{"compound": "Mg2ZnAs2", "space_group": "P3m1, no. 156", "method": "DFT-r2SCAN", "density [g/cm³]": 4.38, "energy above competing phases [meV/atom]": 9, "cohesive energy [eV/atom]": 2.73}
{"compound": "Ca2HoTaO6", "space_group": "P2_1/c, no. 14", "system": "(11-1) surface plane", "method": "DFT-r2SCAN", "surface energy [J/m2]": 1.3}
{"compound": "Sr3As4", "space_group": "Fdd2", "method": "r2SCAN+rVV10", "shear modulus [GPa]": 26, "Young's modulus [GPa]": 65}
{"compound": "BaGa2SiS6", "space_group": "P1, no. 1", "method": "r2SCANh", "static permittivity": 12}
{"compound": "NdPd2Sn2", "space_group": "P4/nmm, no. 129", "system": "(112) surface plane", "method": "DFT-r2SCAN", "surface energy [J/m2]": 1.0}
{"compound": "Sr3Al2Ge4", "space_group": "C2/m", "system": "(10-1) surface", "method": "DFT-r2SCAN", "work function [eV]": 2.5}
{"compound": "Y6Pt2C", "space_group": "C2/m, no. 12", "method": "DFT-HSE06", "remark": "the magnetic order is undecided", "net moment [μB/atom]": 0.1}
{"compound": "CaGe2O3", "space_group": "Pnma, no. 62", "system": "(010) surface plane", "method": "r2SCAN+rVV10", "ionization energy [eV]": 5.5}
{"compound": "Zr2FeNi6", "space_group": "C2/m, no. 12", "system": "(110) surface plane", "method": "DFT-r2SCAN", "surface energy [J/m2]": 2.4}
{"compound": "Hf3SnO8", "space_group": "P1, no. 1", "method": "DD-r2SCANH with spin-orbit coupling", "calculated band gap [eV]": 6.3}
{"compound": "CsCrV2O7", "space_group": "P2/c, no. 13", "method": "Boltzmann equation in r2SCAN+U", "remark": "without scattering by spins", "ratio of the best direction's lattice thermal conductivity to the worst's at 300 K by the Boltzmann equation in r2SCAN+U": 4.00, "lattice thermal conductivity in its worst direction at 300 K by the Boltzmann equation in r2SCAN+U [W/(m K)]": 1.37, "mean lattice thermal conductivity in r2SCAN+U at 300 K [W/(m K)]": 3.66}
{"compound": "β-germanium(IV) sulfide", "space_group": "P2_1/c, no. 14", "system": "(001) surface plane", "method": "r2SCAN+rVV10", "surface energy [J/m2]": 0.1}
{"compound": "silicon dicarbodiimide", "space_group": "Pn-3m, no. 224", "method": "DFT-HSE06", "net moment [μB/atom]": 0.0}
{"compound": "MoPd7", "space_group": "I4/mmm", "method": "DFT-r2SCAN", "volume [Å³/atom]": 15}
{"compound": "YMoN2", "space_group": "Pnma", "method": "DFT-r2SCAN", "density [g/cm³]": 7.37, "energy above competing phases [meV/atom]": -60, "cohesive energy [eV/atom]": 6.14, "states at Fermi level [per eV per atom]": 0.08}
{"compound": "PbBiO2I", "space_group": "Cmcm", "experimental value": "PbBiO2I (tetragonal Sillen X, I4/mmm): bulk modulus = 43 GPa (powder, 300 K, high-pressure synchrotron XRD)", "method": "DFT-r2SCAN", "bulk modulus [GPa]": 45}
{"compound": "Tb3CuO6", "space_group": "P-1", "method": "r2SCAN+U", "volume [Å³/atom]": 13}
{"compound": "AgCu2PS4", "space_group": "I-4, no. 82", "system": "(110) surface plane", "method": "DFT-r2SCAN", "remark": "perhaps lowered by a distortion", "surface energy [J/m2]": 0.4}
{"compound": "Tc7Ni9", "space_group": "I4/mmm, no. 139", "method": "r2SCAN+DMFT at 600 K with a fixed double counting", "resistivity's change with a tenth of the assumed scattering rate [%]": 76}
{"compound": "LaPtIn", "space_group": "P-62m, no. 189", "method": "r2SCAN, with independent particles", "film's extinction coefficient k at 193 nm": 1.97, "film's refractive index n at 193 nm": 1.05, "thickness for an optical density of 3 at 193 nm [nm]": 57}
{"compound": "Ag2CdSnSe3S", "space_group": "Pc, no. 7", "system": "temperature: 300", "method": "DFT-HSE06", "lattice thermal conductivity along c at 300 K by the Boltzmann equation in HSE06 [W/(m K)]": 0.90}
{"compound": "K2Ca2Ge2O7", "space_group": "P-31m, no. 162", "system": "(10-10) surface plane", "method": "DFT-r2SCAN", "ionization energy [eV]": 4.4}
{"compound": "CaZrGeO5", "space_group": "P-1, no. 2", "method": "DFT-HSE06", "calculated band gap [eV]": 5.7}
{"compound": "MnIr5", "space_group": "P2/m, no. 10", "method": "DFT-r2SCAN", "ratio of the second-greatest to the greatest of the three principal plasma energies": 0.92, "share of sunlight that a flat surface absorbs [%]": 24, "transmittance of daylight through a film 10 nm thick [%]": 10, "plasmonic quality −ε1/ε2 at 633 nm": 0.51, "reflectance at 633 nm [%]": 73, "contrast of the reflectance between polarisations at 633 nm [points]": 2}